Computed values

crystal & space group & system & experimental value & theory & remark & result \\
\hline
orthorhombic NbMnBC & Pnma, orthorhombic & - & - & DFT (PBE) & - & volume 9.5 Å³/atom \\
monoclinic Rb$_2$Ge$_2$Br$_3$I$_3$ & Cm, monoclinic & using the Cs$_2$Ge$_2$Br$_3$I$_3$ cell parameters & - & DFT (PBEsol) & - & electron effective mass 0.11 m_e \\
orthorhombic zinc metasilicate & Ibam, orthorhombic & - & ZnSiO3 (ilmenite, R-3): density 5.253 g/cm³ (X-ray density, powder X-ray diffraction) & DFT (PBE) & - & lattice constant a 9.470 Å; lattice constant b 11.01 Å; lattice constant c 5.532 Å; density 3.257 g/cm³; mean distance to the nearest neighbour 1.702 Å; shortest distance from O to its first shell of neighbours 1.635 Å \\
monoclinic Sn$_5$Si$_6$ & C2/c, monoclinic & P = 8 GPa & - & DFT (PBEsol) & - & density of states within about 0.4 eV of the Fermi level 0.437 states/eV per atom \\
hexagonal Cd$_4$P$_2$Se & P$\bar{6}$m2, hexagonal & - & - & DFT (r2SCAN) & - & volume 27.8 Å³/atom \\
monoclinic PbGa$_9$ & C2, monoclinic & - & - & PET-OMAD-S (machine-learned potential) & without LO-TO splitting & highest zone-center phonon 185 cm-1 \\
tetragonal BaPbO$_2$S & P4/mmm, tetragonal & - & - & PBE+D3 & - & formation energy -1.31 eV/atom \\
Si2CGe & P-4m2 & +2% biaxial strain in the (001) plane, other dimensions held & - & DFT (PBE) & - & mean distance to the nearest neighbour 2.115 Å; shortest distance from Si to its first shell of neighbours 2.036 Å; longest distance from Si to its first shell of neighbours 2.036 Å \\
trigonal zinc silicon nitride & P3m1, trigonal & - & - & DFT (PBEsol) & - & volume 10.5 Å³/atom \\
trigonal HfZrS$_2$Se$_2$ & P$\bar{3}$m1, trigonal & +3% axial strain along [1$\bar{1}$00] at fixed cross-section & - & PBE+D3(BJ) & without LO-TO splitting & highest zone-center phonon 316 cm-1 \\
2H-CuAlO2 & P63/mmc & - & volume 9.99 Å³/atom (diffraction) & DFT (PBEsol) & - & volume 9.9 Å³/atom \\
AgHgAsS3 & Cc & +0.8% biaxial strain in the (010) plane & - & SevenNet-0 (machine-learned potential) & - & energy relative to the unstrained cell 0.301 meV/atom; mean in-plane stress, positive in tension 0.250 GPa \\
rutile GeO2 & P42/mnm & +0.75% biaxial strain in the (110) plane & unstrained GeO2 (P42/mnm): volume 9.26 Å³/atom (diffraction) & DFT (PBE) & - & volume 9.9 Å³/atom \\
alpha-FeSO4 & Cmcm & spins alternating (001) planes & FeSO4 (Pnma): volume 11.81 Å³/atom (293 K, diffraction) & DFT (PBE) & - & volume 12.1 Å³/atom \\
Fe2OF3 & Cmcm & +1% biaxial strain in the (001) plane & - & DFT (PBE) & not the ground state & largest spin moment on one atom 3.951 μB; energy relative to the unstrained cell 0.793 meV/atom; mean in-plane stress, positive in tension 1.418 GPa \\
trigonal In$_2$Ga$_3$AlN$_6$ & P3m1, trigonal & under biaxial strain of +1.6% in the (11$\bar{2}$0) plane, other dimensions fixed & - & DFT (PBE) & - & electron effective mass 0.08 m_e \\
tetragonal Re$_3$MoO$_{12}$ & P4/mmm, tetragonal & - & - & DFT (PBEsol) & doubtful & formation energy -1.75 eV/atom \\
Sc2AlN3 & P-3m1 & +2% uniaxial strain along [11-20], other dimensions held & - & DFT (PBEsol) & - & mean distance to the nearest neighbour 2.153 Å; shortest distance from N to its first shell of neighbours 2.093 Å; longest distance from N to its first shell of neighbours 2.226 Å \\
tetragonal gadolinium oxytelluride & I4/mmm, tetragonal & - & - & DFT (PBEsol) & - & lowest optical phonon at the zone centre (negative if imaginary) 69.92 cm⁻¹ \\
cubic SnSiO$_4$ & F$\bar{4}$3m, cubic & - & - & mBJ & - & calculated band gap 5.20 eV \\
orthorhombic Zr$_2$NbSiO$_8$ & Cmmm, orthorhombic & - & - & DFT (PBE) & - & formation energy -2.86 eV/atom \\
monoclinic HZO & P2$_1$/m, monoclinic & biaxially strained by -1.6% in the (001) plane & - & PET-OMat-S+D3(BJ) (machine-learned potential) & - & energy relative to the unstrained cell 5.389 meV/atom; mean in-plane stress, positive in tension -4.975 GPa \\
tungsten disulfide & - & two-dimensional crystal, -1% equibiaxial in-plane strain & - & DFT (PBE) & - & energy relative to the unstrained cell 3.271 meV/atom; mean in-plane stress, positive in tension -1.823 N/m \\
Ge2SbScSe5 & - & sheet, -1% biaxial strain in its plane & - & DFT (r2SCAN) & doubtful & electron affinity 3.84 eV \\
rhombohedral Pd$_3$Cu$_3$Sn$_2$ & R$\bar{3}$m, rhombohedral & - & - & DFT (PBE) & - & density of states within about 0.2 eV of the Fermi level 0.339 states/eV per atom \\
tetragonal Pb$_3$S$_2$Se & I4/mmm, tetragonal & biaxially strained by +0.5% in the (001) plane & - & DFT (PBEsol) & - & calculated band gap 0.19 eV \\
monoclinic ScAl$_3$O$_6$ & Pm, monoclinic & - & - & GW (G0W0 from PBE) & - & calculated band gap 5.71 eV \\
tetragonal Y$_2$In$_3$N$_5$ & I4/mmm, tetragonal & - & - & PET-OMat-S (machine-learned potential) & - & volume 13.8 Å³/atom \\
monoclinic MgVAsO$_6$ & Cm, monoclinic & P = 1.5 GPa & - & GLLB-SC & - & hole mass (harmonic mean over directions) 2.638 m_e \\
Heusler MnPd2Sb & Fm-3m & +1.6% uniaxial strain along [001], other dimensions held & unstrained MnPd2Sb (Fm-3m): ordered moment 4.4 μB (for Mn, magnetic and neutron diffraction study) & DFT (PBEsol) & - & density of states within about 0.2 eV of the Fermi level 0.424 states/eV per atom; mean Fermi velocity 5.443 10⁵ m/s; spin polarisation near the Fermi level -16.34 %; largest spin moment on one atom 3.959 μB; energy relative to the unstrained cell 1.614 meV/atom; uniaxial stress, positive in tension 2.028 GPa \\
CsCl-type HfRu & - & - & formation enthalpy -184 kJ/mol, or -0.951 eV per atom (by calorimetry) & DFT (PBE) & - & formation energy -0.80 eV/atom \\
orthorhombic FeCoNi$_2$ & Pmm2, orthorhombic & [001] axis strained uniaxially by -0.5% & - & DFT (PBE) & - & longest distance from Ni to its first shell of neighbours 2.577 Å; mean transverse strain 0.146 % \\